First-principles data

When Cs7Lu3Ga4HfO16 (P-4) is calculated with r²SCANh, the calculated minimum direct band gap is 4.76 eV, the theoretical density is 5.62 g cm⁻³ and the E_compound − E_competing phases is 70 meV/atom.

We ran r²SCAN+U on ilmenite magnesium titanate and found that its theoretical density is 3.89 g cm⁻³. In experiments on it, the density is 3.85 g/cm³ (hexagonal, 298 K).

We ran r²SCAN+U on trigonal Co1 Cs1 Ge2 O6 (P-31m, no. 162) and found that its atomic volume is 15.0 Å^3/atom.

We ran r²SCAN+D4 on WSi2 (P63/mmc) and found that its atomic volume is 15.4 Å^3/atom. Experimentally, WSi2 (I4/mmm) has a volume of 13.48 Å³/atom (diffraction).

When rhombohedral Na1 O2 Tl1 (R-3m, no. 166) (temperature: 600, bands: hse06, doping: 21) is calculated with Boltzmann transport at a constant relaxation time (r²SCAN's bands fitted to HSE06's, with spin-orbit coupling), the power factor S²σ at optimal hole doping at 600 K for a relaxation time of 10 fs is 64.8 μW/(cm K²), the maximum p-type power factor along the best axis at 600 K (τ = 10 fs) is 90.9 μW/(cm K²) and the p-type PF_best/PF_worst at 600 K and the optimal doping for the best axis is 7.1.

We ran r²SCAN+rVV10 on rhombohedral Ag3 Au3 P12 Sn10 (R3m, no. 160) and found that its bulk modulus is 67 GPa.

We ran Meep, on r²SCAN on cubic La6 Ni6 P16 S1 (I-43m, no. 217) and found that its extinction ratio of the wire grid at 248 nm is 36.6 dB and its wire grid polarizer transmission (248 nm) is 43 %.

We ran r²SCAN on tetragonal Ag2 Ge2 Nd1 (I4/mmm, no. 139) and found that its theoretical density is 8.27 g cm⁻³, its E_compound − E_competing phases is -19 meV/atom and its DOS(EF) is 0.21 per eV per atom.

When monoclinic ordered CdSb0.5As0.5 (P21/c, no. 14) (temperature: 600, carriers: holes, doping: 19) is calculated with phonons at Γ and the response to a field (r²SCAN+rVV10), the total (electronic + ionic) dielectric constant passed to AMSET is 30.0 and the effective POP energy is 10 meV.

When cubic Rh2 Sb1 (Fm-3m, no. 225) is calculated with r²SCAN, the net magnetic moment μ is 0.00 Bohr magnetons per atom.

We ran r²SCAN on Ag4Au3Zn (P4/mmm) and found that its ΔEf is -0.08 eV per atom.

We ran strained cells' stresses (r²SCAN+rVV10) on monoclinic ordered Mg0.25Cd0.75Sb (Pc, no. 7) (temperature: 600, bands: hse06, carriers: holes, doping: 19) and found that its longitudinal (P-wave) modulus fed into AMSET is 76 GPa.

When orthorhombic Ir1 Os2 Te6 (Pbca, no. 61) is calculated with r²SCAN, harmonic, the ω_max (r2SCAN) is 206 cm-1, the minimum r2SCAN phonon frequency at cell-doubling zone-boundary points (negative if imaginary) is 23 cm-1, the first phonon band gap edge ratio from r2SCAN (upper/lower, 1 when there is no gap) is 1, the 1D u_rms(Te) at 0 K (r2SCAN) is 0.0314 Å, the centroid of the Te-projected phonon DOS calculated with r2SCAN is 152 cm-1 and the ⟨F⟩_Te (r²SCAN) is 188 N/m.

When cubic Ge1 Ni2 Zn1 (Fm-3m, no. 225) is calculated with r²SCAN, the modulus of rigidity is 43 GPa and the Young's modulus (Y) is 119 GPa.

We ran r²SCAN+rVV10 on the (011) surface of Cs3AlBi2 (P21/c) and found that its surface energy γ is 0.23 J/m2.

When gamma-FeO(OH) (Cmc21) is calculated with r²SCAN+rVV10, the net magnetic moment μ is 0.00 Bohr magnetons per atom.